Simulation summary

Calculations on FePdPb4 (I422) with DFT-r2SCAN yield a density of states within about 0.4 eV of the Fermi energy of 0.629 states/eV per atom, a spin polarization near E_F of -36.07 % and a largest atomic spin magnetic moment of 3.069 μB. Calculations on Ga2BSbAs2 (P3m1) with HSEsol yield a calculated minimum direct energy gap of 1.441 eV. With DFT (LDA), we obtain for a (110) slab of ordered SrSe0.5S0.5 (P4/mmm, No. 123) (6.2 Å thick film) (remark: doubtful: it includes the strain energy of another functional's geometry) a surface energy per unit area of 0.5 J m-2. Calculations on the (11-20) surface of CsVBr3 (P63/mmc) (7.5 Å film) with SevenNet-l3i5 (machine-learned potential) (remark: not the ground state) yield a surface energy per unit area of 0.1 J m-2. Calculations on the (10-10) surface of Sn3STe2 (P-3m1) (11.2 Å film) with DFT-PBEsol yield a mean nearest-neighbour distance of 2.885 Å, a slab thickness between the outermost nuclei of 10.22 Å and a minimum interatomic distance of 2.691 Å. With HSE06@PBE, we obtain for a nanosheet of MoSSe (P-3m1, No. 164) (3-layer stack) a calculated minimum direct energy gap of 2.227 eV. With DFT-PBEsol, we obtain for a (11-20) slab of Zn3SeTe2 (P3m1, No. 156) (4.2 Å thick film) an E_vac − E_CBM of 3.1 eV. With rSCAN, we obtain for a (0001) slab of CrSi2-type tantalum digermanide (11.4 Å thick film) (remark: doubtful: it includes the strain energy of another functional's geometry) a surface energy per unit area of 1.9 J m-2. With DFT-r2SCAN, we obtain for a neutral N vacancy (site 1 of 2) in ScAlN2 (Pna21) (32-atom cell) an average outward breathing displacement of the defect's nearest neighbours of -0.041 Å and a maximum host-atom displacement Δr_max of 0.092 Å. Calculations on a neutral Zn vacancy (site 1 of 2) in Zn2GeSiN4 (Pc) (32-atom cell) with PBE+U yield a total magnetic moment per cell of 2 μB and a largest atomic spin magnetic moment of 0.285 μB. Calculations on a silicon dopant on a phosphorus site in InAlPSb (Pmm2, No. 25) (substituted fraction x = 1/8) with DFT-PBEsol yield an energy of substitution of 1.3 eV. Calculations on hexagonal close-packed iridium with MS2 yield a density of states within about 0.4 eV of the Fermi energy of 1.134 states/eV per atom. Calculations on Al2InN3 (Cmc21, No. 36) with MACE-MPA-0 (machine-learned potential) yield a K_0 of 173 GPa. Calculations on Cu2GeSe3 (copper germanium selenide) (Cc, No. 9) with DFT-r2SCAN yield an atomic volume of 22 Å^3/atom. As measured, it has a volume of 21.48 Å³/atom (293 K, diffraction). Calculations on a neutral germanium vacancy defect in GeSe2 (germanium(IV) selenide) (I-42d, No. 122) (24-site supercell) with HSE06@PBE yield a calculated largest gap near E_F of 2.079 eV and a calculated HOMO-LUMO gap of 2.079 eV. Experiment gives undoped GeSe2 (amorphous, glass) an optical gap of 2.24 eV (approximate). Calculations on In2AlGaZn2O8 (R3m, No. 160) with PBE+D3 yield a hole conductivity effective mass (directional harmonic mean) of 1.616 m_e. With DFT-r2SCAN, we obtain for a neutral iron vacancy defect in L12 Fe3Ge (32-site supercell) a density of states within about 0.4 eV of the Fermi energy of 0.538 states/eV per atom, a spin polarization near E_F of -5.87 %, a total magnetic moment per cell of 58.6 μB and a largest atomic spin magnetic moment of 2.734 μB. With PBE+D3(BJ), we obtain for a (001) slab of ZnSnO3 (zinc tin trioxide) (C2/m, No. 12) (11.8 Å thick film) an E_vac − E_CBM of 5.9 eV. With PET-OMat-S (machine-learned potential), we obtain for a (001) slab of B20 chromium monosilicide (9.2 Å thick film) a surface energy per unit area of 2.2 J m-2. Calculations on neutral sulfur on the beryllium site in BeZnS2 (P3m1, No. 156) ((0001) biaxial strain ε = -3%, 36-atom cell, relative to the pure elements) with DFT-PBE yield a formation enthalpy of 4.7 eV. Calculations on HfSn2SSe5 (Cm, No. 8) with rev-vdW-DF2 (remark: doubtful: it includes the strain energy of another functional's geometry) yield a formation energy from the elements of -0.6 eV atom⁻¹. With DFT (LDA), we obtain for a nanosheet of CdSnI3Br (Cm, No. 8) (1-layer) (remark: doubtful) an E_vac − E_CBM of 4.4 eV. With DFT-HSE06, we obtain for PbSnSTe (R3m, No. 160) a calculated bandgap energy of 0.3 eV. Calculations on a (10-10) slab of InGa2Al3Sb6 (P31m, No. 157) (13.3 Å thick film) with DFT-PBE yield an E_vac − E_CBM of 4.0 eV.